Calculated properties

Crystal; Space group; System; observed; Method; Remark; Result
CuMg31V15WO72; P3; -; -; r2SCAN; -; computed band-gap energy 1.1 eV
Pd7Al13; P3m1; -; -; r2SCAN; -; V/N 16 Å3/atom
Ag3AsO4; P-43n; (310) surface; -; r2SCAN; perhaps lowered by a distortion; surface energy γ 0.6 J m⁻²
Mg15ZrTi16O48; R3; -; -; r2SCAN; -; "ρ 4.02 g cm⁻³; cohesive energy E_c 6.25 eV/atom; DOS at the Fermi level 0.206 per eV per atom"
CaY14HfON15; Imm2; -; -; r2SCAN+rVV10; -; formation energy from the elements -2.1 eV/atom
NdBCS; Cmce; -; -; r2SCAN; -; V/N 15 Å3/atom
HfTiO4; I41md; -; HfTiO4 (orthorhombic, Pbcn): optical gap = 3.42 eV (nanostructure, nanocrystalline sputtered film, allowed indirect transition, optical transmission); HSE06; -; "computed minimum direct energy gap 4.16 eV; bandgap calculated with spin–orbit coupling (SOC) 3.96 eV"
YCo2Si4; R-3m; -; -; r2SCAN; -; net magnetization 0.0 Bohr magnetons per atom
Ag3SbSe2S2; C2; -; -; r2SCAN+rVV10; -; V/N 24 Å3/atom
CaLu14W8TcO48; P1; -; -; r2SCAN; -; net magnetization 0.0 Bohr magnetons per atom
HgCd2SiO5; P4/nmm; -; -; r2SCAN; -; formation energy from the elements -1.7 eV/atom
La3Ga5O12; P1; -; -; r2SCAN; -; formation energy from the elements -2.6 eV/atom
NiPt2AgAu; Cmmm; -; -; r2SCAN+rVV10; -; formation energy from the elements -0.1 eV/atom
Cu2SbTe2; Pnma; -; -; r2SCAN; -; V/N 27 Å3/atom
V5S9; Pnma; -; -; r2SCAN; -; formation energy from the elements -1.1 eV/atom
La2Th; R-3m; no spin; -; r2SCAN+rVV10; -; "modulus of elasticity in shear 12.8 GPa; Young's modulus E 34.2 GPa"
Gd2HfO5; Cmcm; -; -; r2SCAN; -; net magnetization 0.0 Bohr magnetons per atom
TaNb2C2; R-3m; -; -; r2SCAN; -; formation energy from the elements -0.7 eV/atom
Ba3Zr2O6; I4/mmm; -; -; r2SCAN; -; bulk modulus 100 GPa
Rb3Rh2I9; R-3c; (01-12) surface; -; band alignment (HSE06, as a correction to r2SCAN+rVV10); about 0.7 eV more on a face of like energy; ΔE_c vs rutile TiO2 (HSE06, most stable face) 0.59 eV
PdPtInPb; Cmcm; -; -; r2SCAN; -; "ρ 13.17 g cm⁻³; energy above the convex hull of competing phases 56 meV/atom; cohesive energy E_c 4.15 eV/atom; DOS at the Fermi level 0.39 per eV per atom"
BiSbO3(SeO4); R-3; -; -; r2SCAN+rVV10; -; V/N 14 Å3/atom
Ba2BiNbO6; R-3; -; Ba2BiNbO6 (double perovskite, R-3): band gap = 2.8 eV (film, 300 K, UV-vis-NIR absorption); HSE06; -; computed band-gap energy 3.2 eV
KHf2N3; P63/mmc; -; -; r2SCAN; -; net magnetization 0.0 Bohr magnetons per atom
Cr3Pt2N2; P-3m1; -; -; r2SCAN; -; "largest atom-resolved magnetic moment 2.15 μB; μ_0M_s 0.00 T; magnitude of the spin polarisation of the Fermi-level density of states 0.00 %; E(lowest non-FM order) − E(FM) -368 meV per magnetic atom"
MgBeSn2P4; I-4; (123) surface; -; r2SCAN; may be polar; surface energy γ 1.0 J m⁻²
W4ReAlSi4; P4/nmm; -; -; r2SCAN; -; formation energy from the elements -0.3 eV/atom
strontium dicarbide (SrC2); P3121; -; SrC2 (I4/mmm): formation enthalpy = -18 kcal/mol (298 K); r2SCAN; -; formation energy from the elements -0.1 eV/atom
ScIn4O5(OH)Cl4; P21/m; -; -; optB86b-vdW; -; "ρ 4.38 g cm⁻³; energy above the convex hull of competing phases 40 meV/atom"
MgCdIn2As2Te2; Pmn21; neutral Cd vacancy; -; r2SCAN; -; vacancy-induced change in total magnetic moment 0.00 μB
CeThO4; P63mc; (10-11) surface; -; r2SCAN+rVV10; may be polar; surface energy γ 1.8 J m⁻²
CoNi2Zn; Fm-3m; -; -; r2SCAN; -; "ρ 8.86 g cm⁻³; cohesive energy E_c 3.93 eV/atom; DOS at the Fermi level 0.683 per eV per atom"